| crystal | symmetry | case | functional | V/N [Å³ per atom] | measured |
|---|---|---|---|---|---|
| ordered Mg$_{0.5}$Hg$_{0.5}$O | R$\bar{3}$m | - | GGA-PBEsol | 13.3 | - |
| Ni7Ag | Fm-3m | - | r²SCAN | 11.4 | - |
| Zn2SSe | Pmm2 | - | Stillinger-Weber (force field) | 21.4 | - |
| ordered In$_{0.25}$Ga$_{0.75}$Sb | Cm | - | HSE | 30.4 | - |
| La$_2$Sc$_4$InGa$_5$ | I4/mmm | - | GGA-PBEsol | 21.0 | - |
| AlInGa2O4F4 | Amm2 | - | HSE | 12.1 | - |
| Pb3Hf2ZrO9 | P3m1 | - | MACE-MPA-0 (machine-learned potential) | 14.9 | - |
| sodium aurate | C2/m | - | GGA-PBEsol | 13.4 | - |
| GeP2 | Pa-3 | - | r²SCAN | 17.7 | - |
| Cu2O | Pn-3m | at 2 GPa | HISS | 12.8 | Cu2O (Pn-3m) at ambient pressure: volume 12.96 Å³/atom (diffraction) |
| BaAu$_2$AlGe | F222 | - | GGA-PBEsol | 22.3 | - |
| ordered BeS$_{0.5}$Se$_{0.5}$ | I$\bar{4}$2d | at 10 GPa | GGA-PBEsol | 14.2 | - |
| Pt$_8$NiPd | P4/m | +1.6% biaxial strain in the (001) plane | EAM (force field) | 14.7 | - |
| RbTlAu$_2$Te$_2$ | C2/m | - | GGA-PBEsol | 30.7 | - |
| Li$_3$GaP$_2$O$_8$ | C2/m | - | r²SCAN | 9.4 | - |
| LaNaS$_2$ | R3m | - | GGA-PBEsol | 25.6 | - |
| Hf4N | Cmmm | - | HISS | 18.6 | - |
| CdZn$_2$SeTe$_2$ | P2 | +2.4% uniaxial strain along [010] | PET-OMAD-S (machine-learned potential) | 25.2 | - |
| Li$_2$HgPbTe$_4$ | I$\bar{4}$2m | - | r2SCAN+SOC | 33.7 | - |
| TiIrRhIn | I$\bar{4}$m2 | +1% biaxial strain in the (001) plane | optB88-vdW | 16.2 | - |
| Al$_3$GaSb$_3$P | R3m | - | optB88-vdW | 27.6 | - |
| LiLa2AuO2Te2 | P-4m2 | +0.75% biaxial strain in the (001) plane | GGA-PBEsol | 21.0 | - |
| Li2Cu3Ni3 | Fmmm | - | DFT-LDA | 10.5 | - |
| ScInW$_2$N$_6$ | Pm | - | DFT-LDA | 13.7 | - |
| RaP$_2$O$_6$ | P$\bar{3}$1m | - | SCAN+rVV10 | 12.0 | - |
| LuAlCl$_6$ | C2 | - | HSE06+D3 | 26.6 | - |
| Co3NiGeSi3 | R3 | - | GGA-PBEsol | 11.0 | - |
| La$_2$Mn$_2$O$_3$Te$_2$ | Immm | - | HSE | 20.1 | - |
| TiTaNi$_2$Al$_4$ | Pmm2 | - | r²SCAN | 14.3 | - |
| LaHg3Al | I4mm | -0.5% biaxial strain in the (001) plane | HSE | 24.1 | - |
| 15R-zinc monosulfide | - | +3.6% uniaxial strain along [11-20] | r²SCAN | 19.9 | unstrained ZnS (15-layer polytype, R3m): volume 19.85 Å³/atom (diffraction) |
| La$_2$CoSn | R3m | - | r²SCAN | 25.5 | - |